{"formula": "Cs₂CuLaCl₆", "sg": "Fm3̄m, no. 225", "case": "at 2 GPa", "xc": "PET-MAD-S 1.6 (machine-learned potential)", "average volume per atom [Å^3/atom]": 28.3}
{"formula": "SnZnSSe", "sg": "P6̄m2, no. 187", "case": "at 4 GPa", "xc": "rev-vdW-DF2", "cell length a [Å]": 3.787, "lattice parameter c [Å]": 16.06, "crystallographic density D_x [g/cm3]": 4.915, "average nearest-neighbor distance [Å]": 2.463, "shortest bond length from S to its first coordination sphere [Å]": 2.214, "largest S–ligand distance in the first coordination shell [Å]": 2.214}
{"formula": "Mo₃IrPt₂Si₃", "sg": "P3m1, no. 156", "xc": "rSCAN", "remark": "doubtful: it includes the strain energy of another functional's geometry", "formation energy [eV atom⁻¹]": -0.19}
{"formula": "Co₅Ni₂Cu", "sg": "P3m1, no. 156", "xc": "PET-OMat-S (machine-learned potential)", "elastic stiffness coefficient c44 [GPa]": 68.09, "Poisson's ratio ν_H in the Hill approximation": 0.289, "polycrystalline longitudinal elastic wave velocity v_l [km/s]": 5.617, "polycrystalline transverse sound velocity [km/s]": 3.060, "Debye temperature from elastic constants [K]": 458.1}
{"formula": "WTe₂", "case": "nanosheet", "xc": "SCAN", "theoretical band-gap energy [eV]": 1.19}
{"formula": "RuCo2Cu", "sg": "Imm2", "case": "-4.5% uniaxial strain along [010]", "xc": "PBE", "electronic DOS in a window of about ±0.2 eV centered on the Fermi energy [states/eV per atom]": 1.212, "⟨v_F⟩ [10⁵ m/s]": 2.205, "spin polarization near E_F [%]": -0.66, "largest atomic spin magnetic moment [μ_B]": 1.207}
{"formula": "TiAsCl", "sg": "P3m1", "case": "+1% biaxial strain in the (0001) plane, other dimensions held", "xc": "PET-OMAD-S+D3(BJ) (machine-learned potential)", "lowest zone-center optical phonon frequency (negative if imaginary) [cm⁻¹]": 170.7}
{"formula": "BC8 Si", "xc": "PBE", "crystallographic density D_x [g/cm3]": 2.519, "average nearest-neighbor distance [Å]": 2.343, "cell length a [Å]": 6.666, "smallest separation between any silicon atom and another atom [Å]": 2.343, "experiment": "density 2.559 g/cm³ (Si-III (gamma), cubic, metastable, after pressure release), a = 6.628 Å (polycrystal, X-ray diffraction)"}
{"formula": "Nb2Ti3N5", "sg": "I4/mmm", "xc": "r²SCAN", "crystallographic density D_x [g/cm3]": 6.597, "average nearest-neighbor distance [Å]": 2.130, "cell length a [Å]": 3.058, "lattice parameter c [Å]": 21.51, "average Nb-site bond length (6 nearest neighbors) [Å]": 2.166}
{"formula": "Ge₄SSe₃", "sg": "Pm, no. 6", "xc": "LDA", "remark": "doubtful", "directional harmonic mean hole mass ⟨1/m_h*⟩⁻¹ [m₀]": 0.354}
{"formula": "InGaPAs", "sg": "P3m1, no. 156", "xc": "GFN1-xTB (tight binding)", "lowest zone-center optical phonon frequency (negative if imaginary) [cm⁻¹]": 38.80}
{"formula": "Au₃Ag₂In₂Bi₃", "sg": "C2/m, no. 12", "xc": "PET-OMat-S (machine-learned potential)", "remark": "without LO-TO splitting", "highest optical phonon frequency at Γ [cm⁻¹]": 148}
{"formula": "CaFeOS", "sg": "Cmc2₁, no. 36", "case": "at 8 GPa", "xc": "PBE", "average volume per atom [Å^3/atom]": 15.3, "experiment": "CaFeOS (P63mc) at ambient pressure: volume 17.29 Å³/atom (293 K, diffraction)"}
{"formula": "Sr2ZrFeO6", "sg": "Fm-3m", "xc": "PBE", "average volume per atom [Å^3/atom]": 12.5}
{"formula": "Ti3NiSi4", "sg": "Pm", "case": "+1% biaxial strain in the (001) plane", "xc": "PBEsol", "largest Ti–ligand distance in the first coordination shell [Å]": 2.848, "lattice strain Δd/d_0 of the (001) planes [%]": -1.791}
{"formula": "Zr₄WSi₅", "sg": "R3̄m, no. 166", "case": "at 2 GPa", "xc": "PBEsol", "theoretical band-gap energy [eV]": 0.00}